clathrate-I Ba4Au3Si20: theory against experiment

Volume: measured: 20.96 Å³/atom (diffraction) | calculated: r²SCAN 21.17 Å³/atom